First-principles data

With PBE, we obtain for monoclinic GeSi₂O₆ in C2 ((001) biaxial strain, ε = +0.8%) a lattice constant a of 8.878 Å, a lattice constant b of 5.045 Å, a lattice constant c of 5.557 Å, a density of 3.000 g/cm³, a mean distance to the nearest neighbour of 1.645 Å and a shortest distance from Ge to its first shell of neighbours of 1.752 Å.
Calculations on BaSrTi2O6 in Imm2 (+3.6% biaxial strain in the (010) plane) with PBE yield a lattice constant a of 5.899 Å, a lattice constant b of 7.740 Å, a lattice constant c of 5.939 Å, a density of 5.104 g/cm³, a mean distance to the nearest neighbour of 2.033 Å and a shortest distance from Ba to its first shell of neighbours of 2.765 Å.
Calculations on tetragonal V₂InO₄ in I4₁/amd with PBE+U yield a lattice constant a of 6.148 Å and a lattice constant c of 9.108 Å.
Calculations on orthorhombic Mo₃WS₈ in Imm2 ((010) biaxial strain, ε = +0.5%) with PBE+D3(BJ) yield a lattice constant a of 3.166 Å, a lattice constant b of 24.12 Å, a lattice constant c of 5.483 Å, a density of 5.775 g/cm³, a mean distance to the nearest neighbour of 2.403 Å and a shortest distance from Mo to its first shell of neighbours of 2.402 Å.
Calculations on rhombohedral InGaPAs in R3m ((0001) biaxial strain, ε = -1%) with PBE yield a lattice constant a of 4.100 Å, a lattice constant c of 20.38 Å, a density of 4.878 g/cm³, a mean distance to the nearest neighbour of 2.451 Å, a shortest distance from Ga to its first shell of neighbours of 2.380 Å and a longest distance from Ga to its first shell of neighbours of 2.505 Å.
Calculations on tetragonal CsPbClBr₂ in P4/mmm with PBE yield a lattice constant a of 6.021 Å, a lattice constant c of 5.699 Å, a density of 4.303 g/cm³, a mean distance to the nearest neighbour of 3.173 Å, a shortest distance from Pb to its first shell of neighbours of 2.849 Å and a longest distance from Pb to its first shell of neighbours of 3.010 Å.
Calculations on Pb2HfZrO6 in I4mm with PBEsol yield a lattice constant a of 5.811 Å, a lattice constant c of 8.419 Å, a density of 9.114 g/cm³ and a mean distance to the nearest neighbour of 2.130 Å.
With PBE, we obtain for monoclinic SnGeSb₄Se₈ in Cm (+0.5% [100] uniaxial strain) a lattice constant a of 13.07 Å, a lattice constant b of 5.782 Å, a lattice constant c of 11.82 Å, a density of 5.304 g/cm³, a mean distance to the nearest neighbour of 2.665 Å and a shortest distance from Sb to its first shell of neighbours of 2.629 Å.
Calculations on orthorhombic Ni₃Cu₃Sn₂ in Amm2 with PBE yield a lattice constant a of 4.314 Å, a lattice constant b of 5.448 Å, a lattice constant c of 9.346 Å, a density of 9.133 g/cm³, a mean distance to the nearest neighbour of 2.582 Å and a shortest distance from Sn to its first shell of neighbours of 2.649 Å.
Calculations on trigonal WNbS₂Se₂ in P3m1 ((0001) biaxial strain, ε = +0.8%) with PBE+D3(BJ) yield a lattice constant a of 3.314 Å, a lattice constant c of 12.31 Å, a density of 7.073 g/cm³, a mean distance to the nearest neighbour of 2.484 Å, a shortest distance from W to its first shell of neighbours of 2.431 Å and a longest distance from W to its first shell of neighbours of 2.551 Å.
Calculations on monoclinic Hf₂VC₃ in C2/m (-1% [010] uniaxial strain) with PBE yield a lattice constant a of 13.88 Å, a lattice constant b of 3.151 Å, a lattice constant c of 6.380 Å, a density of 10.86 g/cm³, a mean distance to the nearest neighbour of 2.192 Å and a shortest distance from V to its first shell of neighbours of 2.129 Å.
With PBE+D3(BJ), we obtain for orthorhombic Ga₂B₂N₃P in Pmm2 (under 6 GPa) a lattice constant a of 2.629 Å, a lattice constant b of 2.836 Å, a lattice constant c of 11.06 Å, a density of 4.712 g/cm³, a mean distance to the nearest neighbour of 1.732 Å and a shortest distance from Ga to its first shell of neighbours of 1.841 Å.
Calculations on orthorhombic WSnS₄ in Pmma (+1% [010] uniaxial strain) with PBE+D3(BJ) yield a lattice constant a of 10.81 Å, a lattice constant b of 3.385 Å, a lattice constant c of 6.517 Å, a density of 5.999 g/cm³, a mean distance to the nearest neighbour of 2.439 Å and a shortest distance from S to its first shell of neighbours of 2.353 Å.
Calculations on η2-AlCu ((001) biaxial strain, ε = +1%) with r2SCAN yield a lattice constant a of 12.08 Å, a lattice constant b of 4.107 Å, a lattice constant c of 6.849 Å, a density of 5.426 g/cm³, a mean distance to the nearest neighbour of 2.453 Å and a shortest distance from Al to its first shell of neighbours of 2.389 Å. Experimentally, unstrained AlCu (η, C2/m) has a density of 5.31 g/cm³.
Calculations on orthorhombic PdGe with PBEsol yield a lattice constant a of 5.708 Å, a lattice constant b of 3.579 Å, a lattice constant c of 6.199 Å, a density of 9.389 g/cm³, a mean distance to the nearest neighbour of 2.484 Å and a shortest distance from Pd to its first shell of neighbours of 2.484 Å. Measurements on it find a = 5.782, b = 3.481, c = 6.259 Å (diffraction, on the paper's own axes).
With r2SCAN, we obtain for AuAg2Bi2 in Cmce (at 1 GPa) a lattice constant a of 10.74 Å, a lattice constant b of 8.697 Å, a lattice constant c of 4.972 Å, a density of 11.88 g/cm³, a mean distance to the nearest neighbour of 2.911 Å and a shortest distance from Ag to its first shell of neighbours of 2.846 Å.